## NbW in Fd-3m
r²SCAN results
a-axis lattice constant: 6.447 Å
mass per unit volume: 13.72 g cm⁻³
mean nearest-neighbor separation: 2.792 Å
distance from tungsten to the closest atom in its first coordination shell: 2.792 Å
maximum distance from W to its first-shell neighbors: 2.792 Å

## Al2GaTe3 in C2/m, no. 12
r2SCAN+D3(BJ) results
a-axis lattice constant: 17.88 Å
lattice parameter b: 4.085 Å
cell length c: 10.67 Å
mass per unit volume: 4.486 g cm⁻³
mean nearest-neighbor separation: 2.574 Å
β angle of the conventional unit cell: 105.6 deg

## Na2TlPO4 in I-42m
HSE results
a-axis lattice constant: 5.620 Å
cell length c: 7.475 Å
mass per unit volume: 4.857 g cm⁻³
mean nearest-neighbor separation: 1.906 Å

## strontium thioaluminate in I422, no. 97, -1.6% equibiaxial strain in (110)
r²SCAN results
a-axis lattice constant: 7.478 Å
cell length c: 5.801 Å
mass per unit volume: 2.764 g cm⁻³
mean nearest-neighbor separation: 2.375 Å
distance from strontium to the closest atom in its first coordination shell: 3.132 Å
maximum distance from Sr to its first-shell neighbors: 3.175 Å

## KNa2VO4 in I-42m, at 5 GPa
HSE results
a-axis lattice constant: 5.643 Å
cell length c: 6.936 Å
mass per unit volume: 3.008 g cm⁻³
mean nearest-neighbor separation: 1.961 Å
distance from sodium to the closest atom in its first coordination shell: 2.222 Å
maximum distance from Na to its first-shell neighbors: 2.222 Å

## Ca4S3Se in P4/mmm
r²SCAN results
a-axis lattice constant: 4.079 Å
cell length c: 11.53 Å
mass per unit volume: 2.905 g cm⁻³
mean nearest-neighbor separation: 2.850 Å

## Co4N in Pm-3m, -3% biaxial strain in the (111) plane
r²SCAN results
a-axis lattice constant: 3.674 Å
mass per unit volume: 8.382 g cm⁻³
mean nearest-neighbor separation: 1.978 Å
distance from cobalt to the closest atom in its first coordination shell: 1.837 Å
maximum distance from Co to its first-shell neighbors: 2.655 Å
strain along the (111) plane normal: 3.451 %
experiment: unstrained Co4N (Pm-3m): a = 3.738 Å

## Al3Pt2Ru2Ti in P4mm, no. 99
r²SCAN results
a-axis lattice constant: 3.095 Å
cell length c: 11.77 Å
mass per unit volume: 10.62 g cm⁻³
mean nearest-neighbor separation: 2.592 Å